Computed values

## monoclinic PbCuF4 [C2/c]
r2SCAN+rVV10 results
enthalpy of formation: -2.23 eV atom⁻¹

## monoclinic iron(II) fluoride (FeF2) [C2/m]
r2SCAN+U results
highest magnetic moment on any atom: 3.44 μB
μ_0M: 0.41 T
ferromagnetic stabilization energy relative to the lowest competing magnetic order: -13 meV per magnetic atom
lab value: FeF2 (amorphous): saturation moment per atom 1.3 μB (film, approximate; saturated at high field, below 21 K, magnetization); FeF2 (rutile, P42/mnm): ordered moment 3.93 μB (single crystal, for Fe, high-energy nonresonant magnetic x-ray diffraction)

## monoclinic Cs2CuTaS4 [C2]
r2SCAN+rVV10 results
enthalpy of formation: -1.31 eV atom⁻¹

## orthorhombic NpTe2 [Immm]
DFT-r2SCAN results
enthalpy of formation: -1.18 eV atom⁻¹

## monoclinic Mg2AlTaN4 [P2/c]
DFT-r2SCAN results
density ρ: 6.57 g/cm³
energy relative to competing phases: 83 meV/atom
atomisation energy per atom: 5.58 eV atom⁻¹

## Cs2NaGdCl6 [Fm-3m]
DFT-PBE results
net spin moment: 0.70 μ_B/atom

## rhombohedral V2MoN3 [R-3m]
DFT-PBE results
density ρ: 7.32 g/cm³
energy relative to competing phases: 26 meV/atom
atomisation energy per atom: 6.37 eV atom⁻¹
total DOS at the Fermi energy: 0.30 per eV per atom

## rhombohedral CsCrTe2 [R-3m]
r2SCAN+rVV10 results
net spin moment: 0.00 μ_B/atom